Simulation summary

Fe₂PtNi (Pmmm) | EAM (force field) | average volume per atom 11.8 Å³/atom
NiSi2 (Fm-3m), at 4.5 GPa | RPBE | average volume per atom 13.3 Å³/atom; vs lab value: NiSi2 (Fm-3m) at ambient pressure: volume 13.17 Å³/atom (diffraction)
Al3AsSb2 (Imm2), -3% biaxial strain in the (001) plane | GGA-PBE | average volume per atom 26.9 Å³/atom
LiMgN (P4₂/mmc) | GGA-PBEsol | average volume per atom 10.3 Å³/atom
Ni₃P (Pm3̄m) | PET-OMat-S (machine-learned potential) | average volume per atom 10.6 Å³/atom; vs lab value: Ni3P (I-4): volume 10.98 Å³/atom (diffraction)
Mn₂P (P6̄2m), spins ferromagnetic | GGA-PBEsol | average volume per atom 11.1 Å³/atom; vs lab value: Mn2P (P-62m): volume 12.26 Å³/atom (diffraction)
Ag₄GeCS₆ (Cm) | GGA-PBE | average volume per atom 24.3 Å³/atom
CoNiSi4 (P4/mmm), +1% biaxial strain in the (001) plane | GFN1-xTB (tight binding) | average volume per atom 14.3 Å³/atom
In₈SeSTe₆ (Cmm2), at 3 GPa | PET-MAD-S 1.6 (machine-learned potential) | average volume per atom 28.2 Å³/atom
TiRuCo₂Si₈ (P2/m), at 4 GPa | PET-OMat-S (machine-learned potential) | average volume per atom 13.9 Å³/atom
CsKHfF₆ (P3m1), -1.2% biaxial strain in the (0001) plane | GGA-PBE | average volume per atom 18.6 Å³/atom
Mo₂ReS₆ (Cm), -1.5% biaxial strain in the (001) plane | PBE+D3(BJ) | average volume per atom 16.7 Å³/atom
Rb₂PtSi₂ (P3̄m1) | r²SCAN | average volume per atom 40.8 Å³/atom
In₂TeSe (R3m) | r²SCAN+D3(BJ) | average volume per atom 32.7 Å³/atom
MoVS₂Se₂ (P3m1) | PBE+D3(BJ) | average volume per atom 18.1 Å³/atom
Cd₂Zn₆S₅Se₃ (P3m1), +0.5% biaxial strain in the (11-20) plane | MACE-MPA-0 (machine-learned potential) | average volume per atom 23.1 Å³/atom
Mg3ZnO4 (C2/c) | rigid-ion Morse (force field) | average volume per atom 9.4 Å³/atom
Na6AsPO8 (P23) | PET-OMat-S (machine-learned potential) | average volume per atom 14.0 Å³/atom
PbMgSSe (P3m1), at 2 GPa | SevenNet-l3i5 (machine-learned potential) | average volume per atom 29.9 Å³/atom
TiNiSi₄ (Amm2) | GGA-PBEsol | average volume per atom 13.1 Å³/atom
In3GaSb4 (Pmm2) | RPBE | average volume per atom 35.7 Å³/atom
B1 GeC, +1.5% biaxial strain in the (001) plane | r²SCAN | average volume per atom 10.4 Å³/atom
IrCoSi₂ (P2₁), +0.5% biaxial strain in the (001) plane | MACE-MPA-0 (machine-learned potential) | average volume per atom 12.2 Å³/atom
InAl2AsP2 (Cm) | GGA-PBEsol | average volume per atom 22.7 Å³/atom